Simulation summary

FeSi2 (Cmce, no. 64) (ε_biax = -1.5% in the (100) plane) was studied in PBEsol0, where its theoretical Eg equals 2.37 eV. Experimentally, unstrained FeSi2 (β, Cmce) has a band gap of 0.87 eV (pseudo-direct, approximate).
LuS4Te2Y3 (P-1, no. 2) (P-1 configuration, 43% heteroatomic pairs) was studied in HSE, where its theoretical Eg equals 2.58 eV.
Within HSE, InLiO2 (P63/mmc) (on the lattice of YLiO2) is found to have a theoretical Eg of 2.77 eV. Experiment gives unstrained InLiO2 (tetragonal, I41/amd) a band gap of 4.0 eV (powder, UV-vis diffuse reflectance).
ordered LaTa0.5Nb0.5O4 (C2, no. 5) (ε_biax = -0.8% in the (100) plane) was studied in evGW0@r2SCAN, where its theoretical Eg equals 5.88 eV.
SSnTe (Pmna, no. 53) was studied in rev-vdW-DF2, where its theoretical Eg equals 0.00 eV.
Within LDA (VWN), Ag3AsCd2O6 (C2/m, no. 12) (remark: doubtful: the gap is so narrow that the bands may be crossed or inverted) is found to have a theoretical Eg of 0.03 eV.
Within HSE, CsOsF6 (R-3m) is found to have a theoretical Eg of 3.61 eV.
C14H16Cl2N2O6 (P-1) (at 2 GPa) was studied in B1WC, where its theoretical Eg equals 2.50 eV.
AlMn (P4/mmm, no. 123) (ε_[001] = -0.75%, uniaxial) was studied in PBEsol+SOC, where its theoretical Eg equals 0.00 eV.
C2H8Cl2N4Se2Zn (P-1, no. 2) was studied in HSE06+D3, where its theoretical Eg equals 4.69 eV.
Fe5Ga2Pb (I4/mmm, no. 139) was studied in r²SCAN, where its theoretical Eg equals 0.00 eV.
Sn (R-3m, no. 166) was studied in r²SCAN, where its theoretical Eg equals 0.00 eV. When Sn (α) is measured, the band gap is 0.0 eV (0 K, direct).
Ba2IrO6 (Fm-3m, no. 225) was studied in HISS, where its theoretical Eg equals 0.00 eV.
As4BeMgPbSn (P1, no. 1) was studied in SCAN0, where its theoretical Eg equals 1.18 eV.
Within GGA-PBEsol, Sc2NbB6 (P6/mmm) is found to have a theoretical Eg of 0.00 eV.
Within vdW-DF-cx, CHf3N3Nb (Amm2, no. 38) (-1.5% equibiaxial strain in (001), other strain components zero) is found to have a theoretical Eg of 0.00 eV.